Crystal, Symmetry, Case, experimental value, Theory, Remark, Result
AuPSr, "P-6m2, #187", "(11-20) face, t_film = 10.6 Å", -, r2SCAN+rVV10, -, vacuum work function 3.52 eV
BaMg, -, "(101)-oriented film, film thickness ~12 Å", -, vdW-DF-cx, -, density of states within about 0.2 eV of the Fermi energy 1.071 states/eV per atom
KLiSe, P4/nmm, -, volume 24.62 Å³/atom (diffraction), r2SCAN, -, V/N 24.3 Å³ per atom
Ga6Ti, "P63/mmc, #194", "neutral Ga on the Ti site (Ga(Ti)), Ga-rich environment, 28 atoms per supercell", -, r2SCAN, -, formation energy E_f 1.58 eV
Ca2AgGa3Ge4, C222, "Li substituting for Ga (4-fold site), 1 in 9", -, PBEsol, -, substitutional energy -1.07 eV
F6HfMn, "Fm-3m, #225", "neutral Mn vacancy (V(Mn)), 32 atoms/cell", -, r2SCAN, -, average nearest-neighbor outward relaxation at the defect site 0.095 Å; largest displacement of a host atom 0.119 Å
ScTiCu4Al2, P4/mmm, "neutral Sc vacancy, 32-atom cell", -, LDA (VWN), -, density of states within about 0.4 eV of the Fermi energy 0.432 states/eV per atom
Mo3W5, "Pmm2, #25", "neutral W on the Mo site (W(Mo)) (next to 4 Mo and 4 W), W-rich environment, 32 atoms per supercell", -, SevenNet-l3i5 (machine-learned potential), -, formation energy E_f -0.06 eV
O6Ta2V, "P42/mnm, #136", "Li dopant on a Ta site (Li(Ta)), site fraction 1/8", -, r2SCAN, not the ground state, net μ_spin per cell 8 μ_B; largest local spin magnetic moment μ_spin 1.647 μ_B
scheelite-type calcium molybdenum oxide, "I41/a, #88", "Hf dopant on a Ca site (Hf(Ca)), site fraction 1/4", -, PBEsol, "doubtful: the moment doesn't fit the electron count, so bands are partly filled on this k-mesh", net μ_spin per cell 1.709 μ_B; largest local spin magnetic moment μ_spin 0.445 μ_B
Co7CuTa3Ti, "P3m1, #156", "neutral Co vacancy (V(Co)) (next to 6 Co), pure-element reservoirs, 36-atom supercell", -, OFR2, doubtful: it includes the strain energy of another functional's geometry, formation energy E_f 2.35 eV
Hf4Ni2AsP, P-1, -, -, MACE-MPA-0 (machine-learned potential), -, V/N 16.6 Å³ per atom
magnesium metavanadate, "C2/c, #15", "In dopant on a Mg site (In(Mg)), site fraction 1/4", -, r2SCAN+D3(BJ), -, substitutional energy 3.26 eV
GeLaRh, "C2/m, #12", "(001) face, t_film = 5.2 Å", -, PBEsol, -, computed bandgap energy 0.00 eV
calcium metavanadate, "C2/c, #15", -, -, HSE06, -, computed bandgap energy 4.83 eV
CaLa4Te5, "I4/m, #87", "neutral Te self-interstitial (Te(i)), pure-element reservoirs, 30-atom supercell", -, PBEsol, -, formation energy E_f 1.93 eV
InS3Sb, "C2/m, #12", "free-standing 2D crystal, 1-layer", -, r2SCAN+D3(BJ)-ATM, -, cleavage energy E_cl 0.23 J m-2
Rh2RuSc4Sn, "R-3m, #166", -, -, HSE06, -, density of states within about 0.4 eV of the Fermi energy 0.351 states/eV per atom
Sr4Zn, "I4/m, #87", "(001) face, t_film = 8.0 Å", -, r2SCAN, -, computed bandgap energy 0.00 eV
Ag3AuCu2Ga4, "Amm2, #38", -, -, r2SCAN, -, density of states within about 0.4 eV of the Fermi energy 0.290 states/eV per atom
BiSiTe3, "P-31m, #162", -, -, LDA, -, V/N 31.6 Å³ per atom
cupric molybdate-III, -, "Sb dopant on a Cu site (Sb(Cu)), site fraction 1/4", -, HSE06, not the ground state, computed widest band gap in the vicinity of the Fermi level 0.924 eV; computed E_gap (HOMO-LUMO) 0.924 eV; net μ_spin per cell 0.000 μ_B; largest local spin magnetic moment μ_spin 0.000 μ_B
In2MgRh3, "P-3m1, #164", "Pb dopant on an In site (Pb(In)), site fraction 1/12", -, PBEsol, -, density of states within about 0.4 eV of the Fermi energy 0.281 states/eV per atom
Co3Pt2Pd2Ni, P-4m2, "Cu substituting for Co (site 3 of 3), 1 in 12", -, r2SCAN+rVV10, -, density of states within about 0.4 eV of the Fermi energy 0.854 states/eV per atom; spin polarization P close to the Fermi level -65.09 %; net μ_spin per cell 32.76 μ_B; largest local spin magnetic moment μ_spin 2.295 μ_B
Al2Cu, "P21/m, #11", "(010) face, t_film = 8.4 Å", "bulk Al2Cu (Al2Cu type, I4/mcm): band gap 0 eV (a metal, no gap)", r2SCAN+D4, -, computed bandgap energy 0.00 eV
CaO6RaSbSc, "F-43m, #216", -, -, PET-MAD-S 1.6 (machine-learned potential), -, V/N 13.6 Å³ per atom
CoNi2Ti6W3, "Cmmm, #65", -, -, PET-OMat-S (machine-learned potential), -, V/N 14.8 Å³ per atom
Mo6Ta5W, "Immm, #71", "(001) face, t_film = 20.3 Å", -, PBEsol, -, density of states within about 0.2 eV of the Fermi energy 0.668 states/eV per atom
BaF6InV, "P3m1, #156", "neutral interstitial Cu atom (Cu(i)), 27 atoms/cell", -, WC, -, computed widest band gap in the vicinity of the Fermi level 1.350 eV; computed E_gap (HOMO-LUMO) 0.024 eV
Y5AgZn2, Fmmm, "Lu substituting for Y (15-fold site), 1 in 20", -, r2SCAN+SOC, doubtful: it includes the strain energy of another functional's geometry, substitutional energy 0.09 eV
La3Y2Au3, Immm, "(010) surface, 8.0 Å film", -, HSE06, -, vacuum work function 3.14 eV
LuO6ScY2, "P-6m2, #187", -, -, r2SCAN+D3(BJ)-ATM, -, V/N 14.0 Å³ per atom